Compound, Space group, System, Theory, Remark, Result, experiment
Pd3In, Pmm2, on the lattice of Pd3Ag, PBEsol+DMFT, -, largest lasting moment of a d shell in the paramagnet 0.032 μB; largest instantaneous moment of a d shell 0.711 μB; mass enhancement of the quasiparticles 1.056, -
Pb₂HgBr₄, C2/m, -, HSE06, -, theoretical band gap 2.10 eV, -
MoO₂I₂, C2/c, at 2 GPa, r²SCAN, -, density of states within about 0.2 eV of the Fermi level 0.128 states/eV per atom, -
Zr₃C₂, R3̄m, -, TM, -, density of states within about 0.2 eV of the Fermi level 0.419 states/eV per atom, -
KBe2BO3F2, R32, -1.5% biaxial strain in the (10-10) plane, PBEsol, -, lowest optical phonon at the zone centre (negative if imaginary) 72.65 cm⁻¹; mean electronic relative permittivity 2.241; long-wavelength refractive index (mean over directions) 1.497, "unstrained KBe2BO3F2 (R32): refractive index = 1.492 (at 400 nm, in the basal plane)"
Ru₂VZr, Fm3̄m, -, PBEsol+SOC, -, density of states within about 0.2 eV of the Fermi level 1.286 states/eV per atom; mean Fermi velocity 2.238 10⁵ m/s, -
Hf3AuAl3Si2, P-62m, -, HSE06, -, theoretical band gap 0.00 eV, -
Cd₂Mg₂TeS₃, Pm, -, HSE06, -, theoretical band gap 1.96 eV, -
AlInAu₂S₂Se₂, C2, -, r²SCAN, -, volume 24.9 Å³ per atom, -
Cu3TaSeS2Te, Cm, -, HSE06, doubtful: it includes the strain energy of another functional's geometry, energy of mixing from Cu3TaS3Te and Cu3TaSe3Te in the R3m structure -0.342 meV/atom, -
AgMgCsS₂, Cmme, +1.5% biaxial strain in the (010) plane, HSE06, -, "theoretical smallest direct gap 3.389 eV; energy relative to the unstrained cell 1.787 meV/atom; mean in-plane stress, positive in tension 0.655 GPa", -
CuLaAs, P6₃/mmc, -, HISS, -, volume 21.5 Å³ per atom, -